Computed values

With PET-OMat-S+D3(BJ) (machine-learned potential), we obtain for rhombohedral GaBiCl<sub>6</sub> (R-3) (keeping the BiAlCl<sub>6</sub> lattice) an elastic constant C44 of 27.44 GPa, a Poisson's ratio (Hill average) of 0.274, a longitudinal speed of sound in a polycrystal of 3.817 km/s, a transverse speed of sound in a polycrystal of 2.131 km/s and an elastic Debye temperature of 244.7 K.
Calculations on orthorhombic Lu<sub>2</sub>Ba<sub>2</sub>O<sub>5</sub> (Ima2) (under biaxial strain of +1.5% in the (100) plane, other dimensions fixed) with PBEsol yield a mean electron mass of 0.46 electron masses.
Calculations on trigonal Sn<sub>7</sub>Ge<sub>7</sub>Si<sub>2</sub> (P3m1) ((10-10)-plane biaxial strain: -1%) with PET-MAD-S 1.6 (machine-learned potential) yield an energy relative to the unstrained cell of 1.663 meV/atom and a mean in-plane stress, positive in tension of -1.016 GPa.
With r²SCAN+rVV10, we obtain for wadsleyite (dimagnesium silicate) (Imma) a calculated band gap of 5.52 eV. Experiment gives Mg2SiO4 (forsterite, olivine, Pnma) a band gap of 8.8 eV (approximate).
Calculations on tetragonal Al<sub>4</sub>InAs<sub>4</sub>Sb (I-4m2) ((001)-plane biaxial strain: +2.4%) with MN15 yield a calculated band gap of 2.65 eV.
With evGW@r²SCAN, we obtain for tetragonal germanium(IV) selenide (P4<sub>1</sub>2<sub>1</sub>2) a calculated smallest direct gap of 3.055 eV. Measurements on GeSe2 (P21/c) find a band gap of 2.74 eV (at an unstated temperature).
Calculations on Ca2Au4Zn3Ga (P-4m2) (-4.5% uniaxial strain along [110], other dimensions held) with PBEsol yield a calculated band gap of 0.00 eV.
With PBEsol, we obtain for ZrScNi7 (Cm) a calculated band gap of 0.00 eV.
With LDA, we obtain for tetragonal PdAuMn (I4mm) (remark: not the ground state; doubtful: it includes the strain energy of another functional's geometry) an energy of formation of -0.01 eV per atom.
With BKS (force field), we obtain for moganite (silicon dioxide) (+1.5% uniaxial deformation along [100]) (remark: doubtful) an energy relative to the unstrained cell of 0.986 meV/atom and a uniaxial stress, positive in tension of 1.746 GPa.
Calculations on rhombohedral BiInSe<sub>2</sub> (R3m) (+1% uniaxial deformation along [1-100]) with HSE06 yield a calculated smallest direct gap of 0.609 eV and a hole mass (harmonic mean over directions) of 0.250 m_e.
Calculations on monoclinic Al<sub>2</sub>PtCo (P2<sub>1</sub>) (uniaxial strain ∥ [100]: +1.5%, transverse dimensions constant) with r²SCAN yield a density of states within about 0.2 eV of the Fermi level of 0.236 states/eV per atom, a spin polarisation near the Fermi level of -19.31 % and a largest spin moment on one atom of 1.196 μB.
With HSE06, we obtain for TlPbIBr2 (Cmc21) a calculated band gap of 3.25 eV.
Calculations on Ti2Co3Ga (R-3m) with PBEsol yield an elastic constant C33 of 356.5 GPa, an elastic constant C44 of 82.51 GPa, a Poisson's ratio (Hill average) of 0.285, a longitudinal speed of sound in a polycrystal of 6.661 km/s, a transverse speed of sound in a polycrystal of 3.650 km/s and an elastic Debye temperature of 523.8 K.
Calculations on cubic Ni<sub>7</sub>Re (Fm-3m) with PBEsol (remark: doubtful) yield a largest spin moment on one atom of 0.649 μB.
With LDA, we obtain for monoclinic Hf<sub>2</sub>Cu<sub>4</sub>Te<sub>5</sub>S (Cm) (remark: doubtful: the gap is so narrow that the bands may be inverted) a mean electron mass of 0.61 electron masses.